First-principles data

compound  space group  case  theory  result  measured
ScGa  Cmcm  -  r2SCAN meta-GGA  max. atomic moment 0.10 μ_B; saturation magnetic polarisation J<sub>s</sub> 0.06 T; abs(P(E<sub>F</sub>)) 24 %; energy of the lowest non-ferromagnetic order relative to the ferromagnetic state 2 meV per magnetic atom  -
tetragonal LuBi<sub>2</sub>O<sub>4</sub>I  P4/mmm  -  optB86b-vdW  formation energy from the elements -2.0 eV atom⁻¹  -
tetragonal GdRhPd<sub>5</sub>Bi  P4/mmm  -  r2SCAN meta-GGA  calculated band gap 0.0 eV  -
orthorhombic TlCuTe<sub>4</sub>  P2<sub>1</sub>2<sub>1</sub>2<sub>1</sub>  -  r2SCAN+rVV10  mass density 6.99 g/cc; energy relative to the most stable decomposition products 21 meV per atom; E<sub>coh</sub> 2.83 eV atom⁻¹  -
LuAgSn  P63mc  -  r2SCAN meta-GGA  calculated band gap 0.0 eV  -
cubic TaIr  Pm-3m  -  DFT (PBE)  magnetization M 0.0 μB per atom  -
tetragonal Na<sub>3</sub>RhH<sub>4</sub>  I4/mmm  -  r2SCAN meta-GGA  magnetization M 0.0 μB per atom  -
rhombohedral NaC<sub>4</sub>N<sub>3</sub>  R-3c  -  r2SCAN, of the electrons alone  real part of the refractive index 1.631; n<sub>max</sub> − n<sub>min</sub> 0.282  -
orthorhombic Li<sub>2</sub>GeSe<sub>2</sub>S  Cmc2<sub>1</sub>  -  HSE06 hybrid DFT  calculated band gap 2.8 eV  -
Sr2CoO4  Ama2  -  r2SCAN meta-GGA  max. atomic moment 2.94 μ_B; saturation magnetic polarisation J<sub>s</sub> 0.00 T; energy of the lowest non-ferromagnetic order relative to the ferromagnetic state -5 meV per magnetic atom  -
half-Heusler CoMnTe  -  -  DFT (PBE)  volume 17 Å³/atom  -
tetragonal KCuF<sub>4</sub>  I4/mcm  -  HSE06 hybrid DFT  calculated smallest valence-to-conduction band separation at the same k-point 4.17 eV  -
CoS2  P-3m1  -  r2SCAN+rVV10  formation energy from the elements -0.4 eV atom⁻¹  CoS2 (Pa-3): formation enthalpy = -153.1 kJ/mol (298 K)
tetragonal CsRb<sub>4</sub>AuSn<sub>4</sub>  I-4  temperature: 300, doping: 20  a constant relaxation time in r2SCAN  n-type Seebeck coefficient S (CRTA, n = 10²⁰ cm⁻³, T = 300 K) -192 μV K⁻¹; p-type Seebeck coefficient S (CRTA, p = 10²⁰ cm⁻³, T = 300 K) 263 μV K⁻¹  -
tetragonal CsTi<sub>2</sub>F<sub>7</sub>  P4/mmm  -  HSE06 hybrid DFT  calculated smallest valence-to-conduction band separation at the same k-point 1.33 eV  -
Cu2FeTiS4  P-42m  -  r2SCAN meta-GGA  calculated smallest valence-to-conduction band separation at the same k-point 0.60 eV  -
rhombohedral Cu<sub>6</sub>PS<sub>5</sub>Br  R3c  -  HSE06 hybrid DFT  calculated smallest valence-to-conduction band separation at the same k-point 2.09 eV; mass density 4.69 g/cc; energy relative to the most stable decomposition products -11 meV per atom  Cu6PS5Br (F-43m): band gap = 2.2 eV (powder, UV-vis-NIR diffuse reflectance), density = 4.68 g/cm³ (298 K)
monoclinic RbAlTiO<sub>4</sub>  P2<sub>1</sub>/m  -  r2SCAN+rVV10  formation energy from the elements -3.0 eV atom⁻¹  -
C14 TaV<sub>2</sub>  -  -  DFT (PBE)  G-modulus 57 GPa; E 155 GPa  TaV2 (Fd-3m): shear modulus = 47.8 GPa (10 K, resonant ultrasound spectroscopy); TaV2 (alloy, Im-3m): Young's modulus = 143.8 GPa (295 K, resonant ultrasound spectroscopy)
tetragonal KTlTe<sub>2</sub>  I4/mcm  -  r2SCAN meta-GGA  r2SCAN-calculated ε<sub>inf</sub> 9.30  -
orthorhombic Ba<sub>2</sub>ScInS<sub>5</sub>  Cmc2<sub>1</sub>  -  DFT (PBE)  calculated smallest valence-to-conduction band separation at the same k-point 1.90 eV  -
tetragonal La<sub>2</sub>Au<sub>2</sub>Cd  P4/mbm  -  r2SCAN meta-GGA  volume 27 Å³/atom  -
orthorhombic YFe<sub>5</sub>Pt<sub>4</sub>  Cmmm  -  r2SCAN meta-GGA  magnetization M 1.6 μB per atom  -
MnTi2I6  P-3m1  -  r2SCAN+U+rVV10  max. atomic moment 4.63 μ_B; saturation magnetic polarisation J<sub>s</sub> 0.00 T; energy of the lowest non-ferromagnetic order relative to the ferromagnetic state -6 meV per magnetic atom  -
rhombohedral Ba<sub>5</sub>Bi<sub>2</sub>O<sub>9</sub>Cl<sub>2</sub>  R-3m  -  r2SCAN meta-GGA  mass density 5.51 g/cc; energy relative to the most stable decomposition products 16 meV per atom; E<sub>coh</sub> 4.66 eV atom⁻¹  -
HfNi2Si4  Cmcm  -  r2SCAN meta-GGA  formation energy from the elements -0.5 eV atom⁻¹  -
cubic NaClO<sub>4</sub>  P-43m  -  PBE0  calculated smallest valence-to-conduction band separation at the same k-point 8.48 eV; mass density 2.42 g/cc  NaClO4 (orthorhombic, Cmcm): density = 2.499 g/cm³ (293 K)
Li2SrPbO4  I-42m  -  r2SCAN meta-GGA  mass density 5.87 g/cc; energy relative to the most stable decomposition products 26 meV per atom; E<sub>coh</sub> 4.32 eV atom⁻¹  -
orthorhombic Mg<sub>2</sub>SiS<sub>4</sub>  Pnma  -  r2SCAN meta-GGA  mass density 2.03 g/cc; energy relative to the most stable decomposition products 105 meV per atom; E<sub>coh</sub> 4.07 eV atom⁻¹  -
cubic YB<sub>12</sub>  Fm-3m  -  DFT (PBE)  volume 8 Å³/atom  volume = 8.11 Å³/atom (diffraction)
monoclinic BaFeF<sub>5</sub>  P2<sub>1</sub>  -  r2SCAN meta-GGA  formation energy from the elements -3.3 eV atom⁻¹  -
Rb2CuInBr6  Fm-3m  -  HSEsol  magnetization M 0.0 μB per atom  -